When wurtzite InSb is calculated with PBE+D3(BJ), the volume is 35 Å³ per atom. In the lab, InSb (F-43m) shows a volume of 34.12 Å³/atom (diffraction).
When IrCo2PdSi8 in P4/mmm is calculated with GGA-PBE, the volume is 14 Å³ per atom.
When orthorhombic intermetallic MnWCoNi in Fmmm ((001) biaxial strain, ε = +1.5%) is calculated with vdW-DF-cx (remark: doubtful: it includes the strain energy of another functional's geometry), the energy relative to the unstrained cell is -6.460 meV/atom.
When 6H-CdI2 in P-3m1 (under biaxial strain of +3% in the (0001) plane, other dimensions fixed) is calculated with PET-OMAD-S+D3(BJ) (machine-learned potential), the energy relative to the unstrained cell is 10.52 meV/atom and the mean in-plane stress, positive in tension is 1.644 GPa.
When orthorhombic niobium germanide (NbGe2) in Fddd is calculated with GGA-PBE, the density is 7.988 g/cm³, the mean distance to the nearest neighbour is 2.648 Å, the lattice constant a is 5.027 Å, the lattice constant b is 8.834 Å, the lattice constant c is 8.919 Å and the mean distance from the Ge site to its 14 nearest neighbours is 2.978 Å. Measurements on NbGe2 (CrSi2 type, P6222) find a density of 8.2 g/cm³ (x-ray density).
When orthorhombic ordered Sn0.25Si0.75 in Fmm2 is calculated with SCAN, the calculated band gap is 0.3 eV.
When SnSi2 in Cm is calculated with GGA-PBEsol, the volume is 24 Å³ per atom.
We ran PET-OMAD-S (machine-learned potential) on orthorhombic intermetallic MoAg in Cmmm (remark: without LO-TO splitting) and found that its top optical phonon is 211 cm⁻¹.
We ran r²SCAN on tetragonal ordered W0.5Mo0.5O3 in P4/nmm ((001) biaxial strain, ε = +1%) (remark: doubtful) and found that its energy relative to the unstrained cell is 3.680 meV/atom.
When orthorhombic intermetallic WAg in Cmmm is calculated with r²SCAN, the volume is 16 Å³ per atom.
When Pt3PdZn4 in Pmm2 (+2.25% biaxial strain in the (001) plane) is calculated with GGA-PBE, the density of states within about 0.2 eV of the Fermi level is 0.226 states/eV per atom.
When trigonal W3MoS2Se6 in P3m1 ((0001) biaxial strain, ε = +0.8%) is calculated with CHGNet 0.3.0+D3(BJ) (machine-learned potential), the volume is 19 Å³ per atom.